Relaxed structures from a DFT study of W on Al's site in AlF3 (R-3c)

They can include metastable forms and reference structures, such as a clean host or a free molecule. Learned potentials proposed many of the starting structures, and made any amorphous part.

A periodic cell (Al15F48W, charge -3, atomic moments summing to 1.8 μB), relaxed in r2SCAN with forces of up to 0.35 eV/Å left:
64
Lattice="-4.884 -8.4593 0 -9.768 0 0 -4.884 -2.8198 -8.323" pbc="T T T"
Al -12.222 -7.071 -8.271
Al -7.364 -7.092 -8.32
Al -9.862 -2.877 -8.297
F -14.274 -9.905 -7.278
F -17.859 -9.798 -7.252
F -16.031 -8.057 -7.296
F -8.767 -7.432 -7.294
F -6.979 -5.674 -7.273
F -11.833 -5.621 -7.287
F -6.633 -3.185 -7.32
F -11.235 -8.01 -7.174
F -13.67 -7.387 -7.226
F -8.918 -3.996 -7.234
F -13.712 -3.945 -7.176
F -11.231 -3.194 -7.232
Al -9.618 -9.031 -6.727
Al -14.689 -8.482 -6.239
Al -7.417 -4.268 -6.239
Al -12.309 -4.235 -6.239
F -10.831 -9.69 -5.274
F -15.74 -9.545 -5.248
F -13.282 -8.847 -5.197
F -15.119 -7.08 -5.184
F -13.267 -5.343 -5.171
F -8.341 -5.334 -5.173
F -10.835 -4.58 -5.183
F -5.947 -4.585 -5.215
F -7.862 -2.881 -5.156
F -8.531 -8.884 -5.137
F -10.226 -7.035 -5.121
F -12.684 -2.893 -5.086
Al -7.421 -9.866 -4.185
Al -9.774 -5.719 -4.157
Al -7.317 -1.433 -4.202
Al -4.938 -5.655 -4.149
F -11.733 -8.466 -3.217
F -6.993 -8.458 -3.226
F -13.598 -6.705 -3.22
F -11.185 -5.976 -3.098
F -6.342 -5.978 -3.13
F -9.394 -4.215 -3.142
F -4.506 -4.232 -3.123
F -11.216 -2.452 -3.148
F -6.347 -2.513 -3.132
F -8.747 -1.755 -3.111
F -8.733 -6.667 -3.02
F -3.913 -1.782 -3.048
Al -12.2 -7.061 -2.134
Al -9.796 -2.815 -2.066
Al -4.938 -2.848 -2.059
Al -7.235 -7.149 -1.902
F -13.221 -8.176 -1.303
F -8.525 -8.237 -1.069
F -12.427 -5.599 -1.139
F -10.835 -7.454 -1.031
F -7.829 -5.623 -0.976
F -10.806 -3.892 -1.041
F -5.981 -3.84 -1.042
F -8.368 -3.2 -1.032
F -3.509 -3.189 -1.026
F -10.283 -1.538 -1.002
F -5.424 -1.465 -1.02
F -4.897 -6.043 -0.878
W -5.294 -7.908 -0.326

A periodic cell (Al15F48W, charge -3), relaxed in r2SCAN with forces of up to 0.61 eV/Å left:
64
Lattice="-4.884 -8.4593 0 -9.768 0 0 -4.884 -2.8198 -8.323" pbc="T T T"
W -9.851 -10.733 -8.232
F -17.908 -9.784 -7.628
F -8.844 -7.424 -7.353
F -14.292 -9.881 -7.269
F -16.117 -8.101 -7.274
F -13.765 -7.385 -7.33
F -7.012 -5.703 -7.259
F -11.931 -5.589 -7.331
F -8.852 -3.932 -7.255
F -11.212 -3.198 -7.294
F -6.451 -3.26 -7.203
F -11.391 -7.945 -7.128
F -13.745 -3.916 -7.144
Al -9.856 -8.797 -6.507
Al -14.713 -8.466 -6.252
Al -7.408 -4.286 -6.217
Al -12.287 -4.216 -6.239
F -10.178 -7.142 -5.257
F -10.823 -4.655 -5.264
F -10.859 -9.623 -5.154
F -15.711 -9.52 -5.198
F -8.426 -8.887 -5.235
F -13.287 -8.827 -5.22
F -15.115 -7.06 -5.222
F -13.284 -5.296 -5.15
F -8.379 -5.333 -5.192
F -7.855 -2.87 -5.157
F -5.994 -4.632 -5.128
F -12.618 -2.842 -5.139
Al -9.795 -5.784 -4.187
Al -7.386 -1.436 -4.159
Al -7.396 -9.82 -4.139
Al -4.949 -5.69 -4.111
F -11.745 -8.477 -3.212
F -13.619 -6.777 -3.235
F -11.283 -6.016 -3.236
F -9.483 -4.221 -3.166
F -6.931 -8.499 -3.073
F -8.866 -6.711 -3.1
F -6.319 -6.131 -3.077
F -4.548 -4.252 -3.095
F -11.284 -2.497 -3.132
F -6.398 -2.52 -3.093
F -3.956 -1.778 -3.122
F -8.821 -1.749 -3.132
Al -12.201 -7.073 -2.14
Al -9.86 -2.816 -2.071
Al -4.943 -2.829 -2.071
Al -6.736 -7.198 -1.536
F -13.127 -8.247 -1.281
F -12.479 -5.555 -1.24
F -10.766 -7.385 -1.079
F -8.384 -3.223 -1.109
F -3.502 -3.16 -1.053
F -5.355 -1.401 -1.063
F -8.364 -8.155 -1
F -5.009 -6.111 -1.03
F -7.675 -5.677 -0.993
F -10.812 -3.908 -1.003
F -5.97 -3.792 -0.999
F -10.296 -1.518 -1.016
Al -9.792 -8.46 -0.023
Al -2.518 -4.29 -0.014
Al -7.397 -4.227 -0.001

A periodic cell (Al15F48W, charge -2, atomic moments summing to 2.8 μB), relaxed in r2SCAN:
64
Lattice="-4.884 -8.4593 0 -9.768 0 0 -4.884 -2.8198 -8.323" pbc="T T T"
Al -12.195 -7.092 -8.319
Al -7.318 -7.023 -8.295
W -5.051 -2.985 -8.162
F -6.9 -5.627 -7.36
F -14.495 -9.841 -7.337
F -11.132 -8.118 -7.32
F -13.614 -7.432 -7.267
F -8.772 -7.375 -7.283
F -8.756 -3.877 -7.293
F -11.22 -3.246 -7.322
F -16.117 -8.074 -7.217
F -11.674 -5.744 -7.24
F -13.567 -4.279 -7.202
F -12.206 -10.343 -7.098
F -9.18 -9.818 -7.145
Al -7.002 -3.619 -6.66
Al -14.668 -8.471 -6.241
Al -9.755 -8.448 -6.214
Al -12.143 -4.322 -6.206
F -12.635 -2.837 -5.26
F -15.678 -9.537 -5.192
F -10.727 -9.546 -5.155
F -13.264 -8.874 -5.204
F -15.026 -7.075 -5.187
F -10.273 -7.086 -5.191
F -8.322 -5.475 -5.197
F -10.715 -4.553 -5.188
F -5.789 -4.551 -5.208
F -8.324 -8.753 -5.122
F -13.095 -5.369 -5.082
F -7.687 -2.969 -5.035
Al -9.685 -5.684 -4.213
Al -4.897 -5.628 -4.185
Al -7.322 -1.458 -4.188
Al -12.207 -1.448 -4.171
F -11.777 -8.431 -3.256
F -6.357 -5.99 -3.172
F -11.19 -2.62 -3.246
F -6.88 -8.522 -3.098
F -8.795 -6.808 -3.105
F -13.662 -6.692 -3.094
F -11.169 -5.965 -3.145
F -9.271 -4.309 -3.113
F -4.457 -4.248 -3.097
F -6.3 -2.449 -3.069
F -8.754 -1.801 -3.118
F -3.853 -1.796 -3.128
Al -12.175 -7.058 -2.119
Al -7.346 -7.06 -2.104
Al -9.768 -2.931 -2.132
Al -4.878 -2.846 -2.078
F -13.001 -8.224 -1.158
F -10.401 -1.598 -1.217
F -8.343 -8.158 -1.086
F -10.693 -7.422 -1.143
F -5.915 -7.245 -1.121
F -7.8 -5.628 -1.074
F -10.764 -4.025 -1.093
F -5.906 -3.92 -1.067
F -3.445 -3.197 -1.079
F -12.595 -5.67 -1.009
F -8.347 -3.179 -1.011
F -5.282 -1.449 -1.038
Al -4.875 -0.021 -0.011

A periodic cell (Al15F48W, charge +3), relaxed in HSE06 with forces of up to 0.45 eV/Å left:
64
Lattice="-4.884 -8.4593 0 -9.768 0 0 -4.884 -2.8198 -8.323" pbc="T T T"
F -11.1 -8.172 -7.358
F -6.909 -5.529 -7.358
F -11.293 -3.221 -7.359
F -14.316 -9.892 -7.277
F -9.135 -9.928 -7.27
F -16.058 -8.033 -7.277
F -13.578 -7.454 -7.279
F -13.797 -4.048 -7.275
F -6.365 -2.948 -7.278
F -8.739 -7.396 -7.221
F -11.799 -5.653 -7.221
F -8.76 -3.871 -7.221
Al -14.65 -8.459 -6.24
Al -9.814 -8.281 -6.116
Al -7.453 -4.36 -6.117
Al -12.029 -4.277 -6.117
F -10.787 -9.526 -5.285
F -5.889 -4.581 -5.285
F -12.621 -2.811 -5.286
F -15.716 -9.469 -5.2
F -13.242 -8.878 -5.201
F -14.992 -7.03 -5.201
F -10.396 -6.948 -5.184
F -8.317 -5.53 -5.182
F -10.584 -4.439 -5.183
F -8.409 -8.761 -5.142
F -13.149 -5.252 -5.142
F -7.738 -2.902 -5.144
Al -14.65 -5.64 -4.163
Al -9.767 -5.64 -4.161
Al -12.208 -1.41 -4.163
Al -7.323 -1.41 -4.163
F -11.793 -8.377 -3.183
F -6.383 -6.027 -3.183
F -11.123 -2.517 -3.183
F -8.947 -6.84 -3.14
F -11.216 -5.75 -3.14
F -9.137 -4.331 -3.139
F -4.54 -4.249 -3.125
F -6.29 -2.402 -3.125
F -3.816 -1.811 -3.125
F -6.911 -8.469 -3.04
F -13.643 -6.698 -3.041
F -8.744 -1.754 -3.042
Al -7.501 -7.003 -2.208
Al -12.08 -6.921 -2.207
Al -9.717 -2.996 -2.207
Al -4.882 -2.82 -2.086
F -13.167 -8.327 -1.054
F -10.772 -7.408 -1.104
F -5.733 -7.238 -1.052
F -7.731 -5.627 -1.104
F -10.793 -3.881 -1.102
F -10.393 -1.347 -1.056
F -8.239 -8.059 -0.966
F -12.623 -5.749 -0.967
F -5.953 -3.826 -1.047
F -3.474 -3.246 -1.049
F -8.431 -3.109 -0.968
F -5.215 -1.388 -1.048
W -4.884 -8.458 -0.005
Al -12.208 -4.23 -0.001
Al -7.323 -4.23 -0.001
Al -4.882 0 -0.001

A periodic cell (Al15F48W, charge +2, net moment 1 μB), relaxed in HSE06 with forces of up to 0.18 eV/Å left:
64
Lattice="-4.884 -8.4593 0 -9.768 0 0 -4.884 -2.8198 -8.323" pbc="T T T"
F -11.275 -3.21 -7.353
F -14.295 -9.893 -7.281
F -11.128 -8.161 -7.349
F -16.066 -8.064 -7.281
F -13.595 -7.445 -7.286
F -6.908 -5.571 -7.339
F -9.169 -9.846 -7.238
F -8.74 -7.378 -7.24
F -11.798 -5.657 -7.237
F -13.737 -4.014 -7.232
F -8.775 -3.884 -7.236
F -6.382 -3.06 -7.211
Al -14.651 -8.464 -6.245
Al -9.786 -8.352 -6.167
Al -12.079 -4.271 -6.151
Al -7.417 -4.319 -6.157
F -10.79 -9.536 -5.269
F -5.887 -4.589 -5.26
F -12.623 -2.812 -5.271
F -15.702 -9.487 -5.205
F -13.237 -8.864 -5.209
F -15.009 -7.039 -5.209
F -10.317 -6.99 -5.202
F -8.317 -5.455 -5.186
F -10.642 -4.483 -5.197
F -8.384 -8.762 -5.14
F -13.16 -5.271 -5.15
F -7.755 -2.89 -5.142
Al -14.649 -5.644 -4.167
Al -9.766 -5.644 -4.167
Al -12.208 -1.414 -4.167
Al -7.324 -1.414 -4.167
F -11.776 -8.397 -3.192
F -6.371 -6.017 -3.185
F -11.147 -2.525 -3.194
F -6.908 -8.475 -3.063
F -8.89 -6.804 -3.138
F -13.644 -6.699 -3.074
F -11.214 -5.832 -3.148
F -9.214 -4.298 -3.133
F -4.522 -4.248 -3.125
F -6.294 -2.423 -3.125
F -8.742 -1.751 -3.065
F -3.83 -1.801 -3.129
Al -12.114 -6.969 -2.177
Al -7.452 -7.016 -2.183
Al -9.745 -2.936 -2.167
Al -4.88 -2.823 -2.089
F -13.148 -8.228 -1.123
F -10.756 -7.403 -1.098
F -5.794 -7.272 -1.103
F -7.733 -5.63 -1.097
F -10.792 -3.91 -1.094
F -3.465 -3.224 -1.053
F -10.362 -1.442 -1.096
F -5.235 -1.394 -1.053
F -8.255 -8.077 -0.981
F -12.623 -5.717 -0.995
F -5.936 -3.842 -1.048
F -8.403 -3.127 -0.985
Al -12.207 -4.234 -0.006
Al -7.323 -4.234 -0.005
W -9.763 -0.004 -0.005
Al -4.881 -0.004 -0.006

A periodic cell (Al15F48W, charge +1, net moment 2 μB), relaxed in HSE06 with forces of up to 0.14 eV/Å left:
64
Lattice="-4.884 -8.4593 0 -9.768 0 0 -4.884 -2.8198 -8.323" pbc="T T T"
W -4.882 -2.819 -8.322
F -14.277 -9.882 -7.277
F -16.068 -8.071 -7.277
F -11.144 -8.148 -7.331
F -13.606 -7.426 -7.278
F -6.907 -5.58 -7.331
F -11.251 -3.194 -7.333
F -9.188 -9.822 -7.173
F -8.738 -7.363 -7.24
F -11.771 -5.67 -7.24
F -13.676 -4.05 -7.174
F -8.789 -3.888 -7.239
F -6.435 -3.05 -7.177
Al -14.65 -8.46 -6.243
Al -9.773 -8.38 -6.182
Al -12.136 -4.263 -6.182
Al -7.389 -4.276 -6.182
F -15.693 -9.49 -5.207
F -10.792 -9.531 -5.245
F -13.235 -8.849 -5.208
F -15.019 -7.04 -5.207
F -10.276 -7.007 -5.197
F -8.326 -5.397 -5.195
F -5.881 -4.582 -5.247
F -10.695 -4.514 -5.196
F -12.624 -2.805 -5.245
F -8.371 -8.747 -5.124
F -13.154 -5.293 -5.122
F -7.769 -2.877 -5.125
Al -14.65 -5.64 -4.163
Al -9.766 -5.64 -4.163
Al -12.208 -1.41 -4.163
Al -7.324 -1.41 -4.163
F -11.762 -8.403 -3.201
F -6.378 -5.986 -3.203
F -11.161 -2.532 -3.202
F -6.908 -8.474 -3.08
F -8.837 -6.766 -3.13
F -13.65 -6.697 -3.079
F -11.206 -5.882 -3.131
F -9.256 -4.273 -3.129
F -4.512 -4.239 -3.118
F -6.297 -2.43 -3.117
F -3.839 -1.789 -3.119
F -8.739 -1.748 -3.08
Al -12.142 -7.003 -2.144
Al -7.396 -7.016 -2.144
Al -9.758 -2.9 -2.144
Al -4.882 -2.82 -2.083
F -5.856 -7.229 -1.151
F -10.343 -1.457 -1.153
F -13.097 -8.229 -1.149
F -10.742 -7.391 -1.086
F -7.761 -5.609 -1.086
F -10.794 -3.916 -1.085
F -8.281 -8.086 -0.992
F -12.625 -5.7 -0.995
F -5.926 -3.853 -1.047
F -3.464 -3.208 -1.048
F -8.388 -3.131 -0.994
F -5.254 -1.397 -1.048
Al -12.208 -4.23 -0.001
Al -7.324 -4.23 -0.001
Al -4.882 0 -0.001

A periodic cell (Al15F48W, net moment 3 μB), relaxed in HSE06 with forces of up to 0.30 eV/Å left:
64
Lattice="-4.884 -8.4593 0 -9.768 0 0 -4.884 -2.8198 -8.323" pbc="T T T"
F -14.264 -9.882 -7.271
F -16.075 -8.083 -7.269
F -11.158 -8.144 -7.325
F -13.613 -7.415 -7.272
F -6.903 -5.593 -7.326
F -11.239 -3.186 -7.328
F -9.139 -9.745 -7.181
F -8.741 -7.315 -7.238
F -11.731 -5.691 -7.238
F -13.633 -4.13 -7.182
F -8.827 -3.914 -7.238
F -6.526 -3.046 -7.183
Al -14.65 -8.46 -6.244
Al -9.755 -8.404 -6.207
Al -12.164 -4.266 -6.206
Al -7.377 -4.249 -6.206
F -15.686 -9.493 -5.207
F -10.791 -9.54 -5.246
F -13.234 -8.842 -5.211
F -15.023 -7.043 -5.209
F -10.249 -7.021 -5.199
F -8.327 -5.366 -5.198
F -5.874 -4.579 -5.249
F -10.721 -4.53 -5.198
F -12.63 -2.8 -5.249
F -8.359 -8.73 -5.102
F -13.145 -5.31 -5.101
F -7.789 -2.877 -5.103
Al -14.65 -5.64 -4.162
Al -9.766 -5.64 -4.163
Al -12.208 -1.41 -4.163
Al -7.324 -1.41 -4.163
F -11.743 -8.403 -3.223
F -6.387 -5.97 -3.225
F -11.173 -2.549 -3.223
F -6.902 -8.48 -3.077
F -13.657 -6.701 -3.077
F -8.81 -6.749 -3.127
F -11.205 -5.913 -3.128
F -9.282 -4.259 -3.127
F -4.508 -4.236 -3.117
F -6.298 -2.437 -3.114
F -3.845 -1.787 -3.119
F -8.741 -1.739 -3.078
Al -12.155 -7.03 -2.119
Al -7.367 -7.013 -2.119
Al -9.776 -2.876 -2.12
Al -4.882 -2.819 -2.081
F -13.006 -8.234 -1.143
F -10.704 -7.366 -1.087
F -5.898 -7.15 -1.144
F -7.801 -5.588 -1.088
F -10.791 -3.963 -1.087
F -5.919 -3.863 -1.053
F -3.456 -3.196 -1.056
F -10.391 -1.535 -1.144
F -5.267 -1.398 -1.055
F -8.293 -8.094 -0.998
F -12.628 -5.686 -1
F -8.374 -3.135 -1
W -4.883 -8.452 0
Al -12.208 -4.23 -0.001
Al -7.324 -4.23 -0.001
Al -4.882 0 -0.001

A periodic cell (Al15F48W, charge -5), relaxed in HSE06 with forces of up to 0.23 eV/Å left:
64
Lattice="-4.884 -8.4593 0 -9.768 0 0 -4.884 -2.8198 -8.323" pbc="T T T"
W -9.924 -10.992 -8.312
Al -7.325 -7.05 -8.238
F -14.978 -9.857 -7.465
F -6.933 -5.608 -7.484
F -11.262 -3.411 -7.41
F -18.185 -9.895 -7.336
F -8.791 -7.49 -7.309
F -13.698 -7.449 -7.305
F -11.871 -5.745 -7.323
F -8.709 -3.588 -7.307
F -11.194 -7.989 -7.188
F -13.673 -4.099 -7.238
F -16.132 -7.982 -7.085
Al -7.01 -2.714 -6.992
F -12.865 -9.693 -6.947
Al -9.759 -8.908 -6.534
Al -14.609 -8.583 -6.257
Al -12.274 -4.364 -6.257
F -10.819 -4.677 -5.281
F -15.654 -9.627 -5.171
F -8.398 -8.945 -5.176
F -15.042 -7.158 -5.178
F -10.201 -7.193 -5.224
F -8.387 -5.385 -5.238
F -12.596 -2.927 -5.196
F -7.642 -2.791 -5.186
F -10.765 -9.549 -5.081
F -13.194 -5.424 -5.147
F -5.805 -4.61 -5.049
F -13.356 -8.779 -4.938
Al -9.674 -5.822 -4.266
Al -4.965 -5.736 -4.15
Al -12.235 -1.48 -4.173
Al -7.326 -1.449 -4.121
F -11.734 -8.495 -3.197
F -13.611 -6.76 -3.153
F -11.242 -6.004 -3.224
F -9.417 -4.269 -3.177
F -6.953 -8.615 -3.116
F -8.835 -6.751 -3.102
F -11.232 -2.583 -3.139
F -6.319 -2.532 -3.065
F -8.733 -1.865 -3.071
F -3.895 -1.908 -3.147
F -6.256 -6.233 -3.015
F -4.452 -4.366 -3.032
Al -12.185 -7.066 -2.156
Al -9.801 -2.943 -2.073
Al -4.884 -2.945 -2.086
Al -6.805 -7.377 -1.6
F -10.737 -7.537 -1.276
F -13.025 -8.278 -1.237
F -8.469 -8.156 -1.139
F -10.746 -4.048 -1.059
F -8.338 -3.337 -1.082
F -3.468 -3.291 -1.097
F -5.257 -1.534 -1.051
F -7.646 -5.765 -1.005
F -12.407 -5.689 -1.034
F -5.943 -3.89 -1.037
F -10.217 -1.627 -1.032
F -5.018 -6.238 -0.76
Al -4.97 -0.047 -0.089
Al -7.335 -4.361 -0.003

A periodic cell (Al15F48W, charge -4, net moment 1 μB), relaxed in HSE06 with forces of up to 0.22 eV/Å left:
64
Lattice="-4.884 -8.4593 0 -9.768 0 0 -4.884 -2.8198 -8.323" pbc="T T T"
Al -12.187 -7.216 -8.321
Al -7.293 -7.008 -8.296
F -6.819 -5.615 -7.475
F -14.786 -9.889 -7.359
F -11.294 -3.348 -7.396
F -13.649 -7.529 -7.292
F -8.739 -7.343 -7.266
F -11.836 -5.776 -7.291
F -13.666 -4.139 -7.269
F -8.783 -3.743 -7.334
F -16.149 -8.046 -7.168
F -11.104 -8.041 -7.201
F -12.564 -9.914 -7.074
F -8.997 -9.812 -7.065
Al -7.072 -3.075 -6.992
Al -12.278 -4.356 -6.261
Al -14.689 -8.527 -6.235
Al -9.682 -8.461 -6.215
F -8.404 -5.448 -5.28
F -10.819 -4.642 -5.257
F -15.687 -9.591 -5.166
F -10.724 -9.557 -5.179
F -15.056 -7.129 -5.198
F -10.262 -7.139 -5.179
F -12.624 -2.874 -5.233
F -7.658 -2.869 -5.175
F -13.333 -8.843 -5.088
F -8.315 -8.76 -5.067
F -13.191 -5.401 -5.133
F -5.807 -4.598 -5.059
Al -9.664 -5.735 -4.211
Al -12.224 -1.493 -4.151
Al -7.307 -1.464 -4.195
Al -4.962 -5.711 -4.137
F -11.741 -8.479 -3.245
F -13.609 -6.764 -3.163
F -11.227 -5.96 -3.189
F -9.325 -4.264 -3.201
F -11.198 -2.62 -3.176
F -3.894 -1.892 -3.158
F -6.927 -8.644 -3.082
F -8.838 -6.76 -3.116
F -6.3 -2.52 -3.114
F -8.707 -1.849 -3.104
F -6.27 -6.239 -3.041
F -4.449 -4.354 -3.015
Al -12.186 -7.049 -2.15
Al -9.746 -2.957 -2.113
Al -4.897 -2.916 -2.087
Al -6.863 -7.413 -1.658
F -12.974 -8.238 -1.178
F -8.515 -8.183 -1.16
F -10.746 -7.433 -1.202
F -10.74 -4.067 -1.12
F -8.321 -3.359 -1.071
F -3.461 -3.214 -1.084
F -10.183 -1.661 -1.086
F -5.339 -1.502 -1.08
F -7.641 -5.789 -1.011
F -12.509 -5.66 -1.02
F -5.92 -3.903 -1.034
F -5.146 -6.369 -0.766
W -5.124 -8.292 -0.089
Al -4.987 -0.042 -0.084

A periodic cell (Al15F48W, charge -3), relaxed in HSE06 with forces of up to 0.28 eV/Å left:
64
Lattice="-4.884 -8.4593 0 -9.768 0 0 -4.884 -2.8198 -8.323" pbc="T T T"
Al -17.018 -7.001 -8.316
Al -9.75 -2.833 -8.307
F -11.169 -3.151 -7.351
F -14.2 -9.891 -7.264
F -9.265 -9.768 -7.305
F -16.034 -8.122 -7.273
F -13.572 -7.507 -7.34
F -8.717 -7.39 -7.327
F -11.864 -5.624 -7.338
F -14.529 -5.156 -7.319
F -11.146 -8.051 -7.226
F -8.773 -3.897 -7.243
F -7.065 -5.727 -7.096
F -6.408 -3.056 -7.043
Al -12.818 -4.107 -6.814
Al -14.595 -8.46 -6.259
Al -9.679 -8.467 -6.256
Al -7.343 -4.215 -6.18
F -13.231 -5.153 -5.252
F -12.594 -2.78 -5.256
F -15.584 -9.493 -5.201
F -10.726 -9.526 -5.195
F -13.143 -8.773 -5.239
F -8.262 -8.796 -5.194
F -10.045 -7.07 -5.164
F -14.981 -7.035 -5.238
F -10.671 -4.604 -5.222
F -8.251 -5.269 -5.085
F -5.92 -4.518 -5.095
F -7.785 -2.807 -5.119
Al -12.154 -9.849 -4.167
Al -14.587 -5.599 -4.218
Al -12.142 -1.471 -4.193
Al -9.743 -5.505 -4.138
F -11.691 -8.418 -3.169
F -6.931 -8.45 -3.185
F -13.539 -6.649 -3.201
F -6.244 -6.006 -3.182
F -8.669 -1.668 -3.175
F -8.708 -6.635 -3.066
F -11.151 -5.967 -3.122
F -9.367 -4.161 -3.077
F -4.428 -4.231 -3.106
F -6.244 -2.454 -3.115
F -11.105 -2.39 -3.1
F -3.821 -1.781 -3.131
Al -7.254 -7.073 -2.096
Al -12.132 -7.007 -2.108
Al -4.823 -2.825 -2.08
Al -9.689 -2.474 -1.81
F -5.801 -7.373 -1.189
F -8.155 -3.35 -1.198
F -13.109 -8.021 -1.13
F -10.692 -7.368 -1.075
F -12.521 -5.589 -1.067
F -3.424 -3.194 -1.052
F -5.234 -1.411 -1.065
F -8.328 -8.085 -1.032
F -7.594 -5.701 -1.003
F -10.701 -3.861 -0.971
F -5.783 -3.898 -1.017
F -1.617 -1.497 -0.708
W -9.709 -0.528 -0.108
Al -7.258 -4.24 -0.012

A periodic cell (Al15F48W, charge -2, net moment 1 μB), relaxed in HSE06 with forces of up to 0.21 eV/Å left:
64
Lattice="-4.884 -8.4593 0 -9.768 0 0 -4.884 -2.8198 -8.323" pbc="T T T"
Al -14.593 -11.239 -8.319
W -14.254 -3.283 -7.916
F -14.558 -5.168 -7.486
F -14.148 -9.82 -7.291
F -9.175 -9.755 -7.289
F -16.046 -8.084 -7.285
F -11.162 -8.101 -7.308
F -13.568 -7.445 -7.281
F -8.758 -7.367 -7.296
F -11.76 -5.641 -7.319
F -8.758 -3.875 -7.27
F -7.082 -5.665 -7.244
F -11.034 -3.05 -7.221
F -6.436 -3.109 -7.09
Al -12.383 -4.086 -6.399
Al -9.745 -8.463 -6.265
Al -14.613 -8.435 -6.252
Al -7.362 -4.236 -6.194
F -15.64 -9.468 -5.219
F -10.778 -9.545 -5.245
F -13.199 -8.795 -5.194
F -8.335 -8.75 -5.16
F -10.185 -7.074 -5.194
F -15.022 -7.043 -5.203
F -13.205 -5.274 -5.158
F -8.373 -5.307 -5.192
F -10.82 -4.598 -5.239
F -5.963 -4.595 -5.125
F -12.591 -2.756 -5.121
F -7.81 -2.842 -5.098
Al -12.191 -9.859 -4.166
Al -17.062 -9.834 -4.155
Al -14.615 -5.62 -4.169
Al -9.81 -5.617 -4.195
F -11.714 -8.418 -3.197
F -6.294 -5.962 -3.161
F -9.362 -4.216 -3.155
F -11.163 -2.519 -3.227
F -6.893 -8.431 -3.145
F -13.609 -6.69 -3.101
F -8.734 -6.662 -3.118
F -11.194 -5.956 -3.12
F -4.458 -4.198 -3.116
F -6.268 -2.43 -3.125
F -8.71 -1.721 -3.111
F -3.838 -1.708 -3.078
Al -12.154 -7.043 -2.083
Al -7.25 -7.023 -2.052
Al -9.783 -2.814 -2.106
Al -4.856 -2.79 -2.079
F -10.385 -1.439 -1.274
F -12.957 -8.181 -1.078
F -10.658 -7.327 -1.083
F -5.875 -7.273 -1.077
F -7.747 -5.591 -1.062
F -10.794 -3.932 -1.083
F -5.872 -3.859 -1.064
F -8.309 -3.198 -1.139
F -3.437 -3.168 -1.062
F -8.297 -8.109 -1.045
F -12.598 -5.646 -1.026
F -5.268 -1.381 -1.037
Al -12.198 -4.222 -0.003
Al -7.309 -4.194 -0.013

A periodic cell (Al15F48W, charge -2, net moment 3 μB), relaxed in HSE06 with forces of up to 0.12 eV/Å left:
64
Lattice="-4.884 -8.4593 0 -9.768 0 0 -4.884 -2.8198 -8.323" pbc="T T T"
W -14.183 -3.311 -7.84
F -14.589 -5.201 -7.522
F -9.218 -9.703 -7.35
F -14.145 -9.816 -7.298
F -16.05 -8.084 -7.287
F -11.184 -8.095 -7.308
F -13.574 -7.44 -7.282
F -8.77 -7.345 -7.297
F -11.731 -5.655 -7.311
F -8.729 -3.862 -7.279
F -7.092 -5.672 -7.23
F -11.003 -3.061 -7.203
F -6.384 -3.144 -7.097
Al -9.755 -8.452 -6.281
Al -14.615 -8.434 -6.256
Al -12.301 -4.12 -6.342
Al -7.35 -4.243 -6.193
F -15.644 -9.473 -5.228
F -10.78 -9.538 -5.249
F -13.2 -8.795 -5.198
F -8.343 -8.767 -5.184
F -10.185 -7.067 -5.191
F -15.021 -7.049 -5.197
F -8.372 -5.293 -5.176
F -10.807 -4.595 -5.223
F -13.189 -5.301 -5.134
F -5.937 -4.591 -5.135
F -12.595 -2.774 -5.09
F -7.79 -2.839 -5.119
Al -12.19 -9.859 -4.172
Al -17.067 -9.83 -4.157
Al -14.615 -5.63 -4.16
Al -9.805 -5.625 -4.171
F -11.729 -8.424 -3.183
F -6.906 -8.415 -3.168
F -6.317 -5.945 -3.184
F -11.165 -2.523 -3.241
F -13.625 -6.705 -3.077
F -8.748 -6.672 -3.115
F -11.205 -5.97 -3.113
F -9.372 -4.219 -3.14
F -4.456 -4.205 -3.111
F -6.263 -2.43 -3.133
F -8.708 -1.734 -3.131
F -3.839 -1.705 -3.075
Al -12.169 -7.058 -2.064
Al -7.258 -7.01 -2.063
Al -9.794 -2.791 -2.101
Al -4.858 -2.79 -2.079
F -10.396 -1.383 -1.346
F -8.298 -8.104 -1.054
F -10.67 -7.335 -1.074
F -5.888 -7.231 -1.106
F -7.771 -5.576 -1.075
F -10.81 -3.91 -1.083
F -5.881 -3.859 -1.073
F -8.311 -3.178 -1.138
F -3.442 -3.17 -1.062
F -12.959 -8.209 -1.04
F -12.599 -5.649 -1.021
F -5.268 -1.383 -1.032
Al -9.697 -8.418 0
Al -12.203 -4.22 -0.001
Al -7.319 -4.19 -0.02
